Simulation summary

Q: What does PBE0@PBE give for a two-dimensional crystal of beta-magnesium chloride (space group P$\bar{3}$m1) (thickness of 3 layers)?
A: The theoretical direct gap E$_g$,dir is 7.939 eV.
Experiment gives bulk MgCl2 (R-3m) a band gap of 9.2 eV.

Q: What does DFT (PBE) give for Al$_{14}$GeP$_{12}$As$_3$ (space group Cm)?
A: The lattice constant a is 6.829 angstrom, the b lattice parameter is 11.83 angstrom and the unit-cell parameter c is 16.14 angstrom.

Q: What does DFT (r2SCAN) give for an ordered Ge$_{0.5}$Si$_{0.5}$O$_2$(110) slab (space group C222$_1$) (10.0 Å thin film)?
A: The surface energy per unit area is 1.27 J/m².

Task: estimate the DFT (PBEsol) result for B$_6$N$_3$As$_2$P (space group Cm).
Answer: average DOS within approximately ±0.4 eV of the Fermi level 0.032 states/eV per atom

Q: What does DFT (LDA) give for a FeCo$_2$(11$\bar{2}$0) slab (space group P$\bar{3}$m1) (6.2 Å thin film)?
A: The average DOS within approximately ±0.2 eV of the Fermi level is 1.283 states/eV per atom, the spin polarization near the Fermi level is -54.51 % and the highest spin moment of any atom is 2.813 μ_B.

Task: estimate the rev-vdW-DF2+U result for the (100) surface of TiIrO4 (space group Cmmm) (12.8 Å film) (remark: doubtful: it includes the strain energy of another functional's geometry).
Answer: surface energy per unit area 1.66 J/m²

Q: What does DFT (LDA) give for a Sb$_{\mathrm{Pb}}$ center in HPbOCl (space group Pnma) (sublattice concentration 1/8)?
A: The cell spin magnetic moment is 1 μ_B and the highest spin moment of any atom is 0.296 μ_B.

Q: What does rev-vdW-DF2 give for TiFeCl$_6$ (space group R3)?
A: The lattice constant a is 6.036 angstrom, the unit-cell parameter c is 17.14 angstrom, the density ρ is 2.914 g/cm³, the mean nearest-neighbour distance is 2.371 angstrom and the average interlayer spacing is 5.713 angstrom.

Task: estimate the DFT (PBE) result for a V$_{\mathrm{Cs}}^{0}$ center in CsTeSeO$_6$ (space group Imma) (supercell size: 36 atoms).
Answer: avg. 1NN radial relaxation around the defect (+ outward, − inward) -0.012 angstrom and max. displacement of host atoms 0.102 angstrom

Task: estimate the DFT (r2SCAN) result for the (0001) surface of low quartz (silica) (5.5 Å thin film).
Answer: ionization potential 8.60 eV
Experiment gives SiO2 (amorphous) an ionisation energy of 9.4 eV.

Task: estimate the r2SCAN+SOC result for a neutral C vacancy in ThAl4C4 (space group I4/m) (27-atom cell).
Answer: average DOS within approximately ±0.4 eV of the Fermi level 0.138 states/eV per atom

Q: What does PBE+rVV10L give for Li2AuGa (space group F-43m)?
A: The theoretical bandgap energy is 0.00 eV.

Q: What does DFT (LDA) give for a MnNiS$_2$(10$\bar{1}$0) slab (space group R$\bar{3}$m) (4.8 Å thin film)?
A: The E$_{vac}$ − E$_F$ is 5.40 eV.

Task: estimate the DFT (r2SCAN) result for a NaMnP(100) slab (space group P4/nmm) (5.6 Å thin film).
Answer: average DOS within approximately ±0.2 eV of the Fermi level 0.434 states/eV per atom, spin polarization near the Fermi level 32.85 % and highest spin moment of any atom 2.985 μ_B

Task: estimate the PET-OMAD-S (machine-learned potential) result for CsKAgSbCl6 (space group F-43m) (remark: doubtful: the cell and its end members may not have kept one structure).
Answer: ΔH$_{mix}$ relative to Cs$_2$AgSbCl$_6$ (Fm$\bar{3}$m) and K$_2$AgSbCl$_6$ (Fm$\bar{3}$m) 0.587 meV atom⁻¹

Task: estimate the DFT (PBEsol) result for delafossite AgInO2 (space group R-3m).
Answer: theoretical bandgap energy 0.26 eV
As measured, AgInO2 (R-3m) has a band gap of 2.05 eV (3-layer polytype, powder, diffuse reflectance).

Q: What does PET-OMAD-S (machine-learned potential) give for Tl$_2$ZnI$_3$Cl (space group P2$_1$)?
A: The Debye temperature (elastic) is 89.26 K.

Task: estimate the DFT (PBE) result for a C$_{\mathrm{N}}$ center (next to 1 Ga and 3 In) in InGa$_3$Al$_2$N$_6$ (space group P3m1) (x_C = 4.17%).
Answer: lattice constant a 3.239 angstrom, unit-cell parameter c 15.96 angstrom, average bond length at the dopant site (4 nearest neighbors) 2.071 angstrom and relative change in volume per atom 0.250 %

Task: estimate the DFT (LDA) result for the (101) surface of VSb$_2$ (vanadium diantimonide) (space group I4/mcm) (6.3 Å thin film).
Answer: net spin moment 0.26 Bohr magnetons per atom

Task: estimate the HSE06@PBE result for a (010)-oriented film of ZrO$_2$ (zirconia) (approximately 8 Å thick).
Answer: ionization potential 4.90 eV

Q: What does SCAN give for vacancy-ordered double perovskite cesium tellurium iodide?
A: The theoretical widest band gap in the vicinity of the Fermi level is 1.544 eV and the theoretical highest occupied to lowest unoccupied eigenvalue gap is 1.544 eV.
In the lab, Cs2TeI6 (Fm-3m) shows an optical gap of 1.5 eV (powder, 300 K, UV-visible absorption onset).

Task: estimate the MACE-MPA-0 (machine-learned potential) result for a Bi$_{\mathrm{Se}}$ center (next to 3 Mo) in TaMoS$_2$Se$_2$ (space group P3m1) (sublattice concentration 1/8) (remark: doubtful: it includes the strain energy of another functional's geometry).
Answer: substitutional energy 1.86 eV

Q: What does DFT (PBEsol) give for Pt (platinum)?
A: The lattice constant a is 3.915 angstrom.
Experiment gives it a = 3.92 Å (cubic).

Task: estimate the DFT (PBEsol) result for an As$_{\mathrm{Si}}$ center (next to 3 Ge and 1 Si) in GeSi$_2$ (space group P3m1) (sublattice concentration 1/16).
Answer: lattice constant a 3.906 angstrom, unit-cell parameter c 9.498 angstrom, average bond length at the dopant site (4 nearest neighbors) 2.470 angstrom and relative change in volume per atom 0.400 %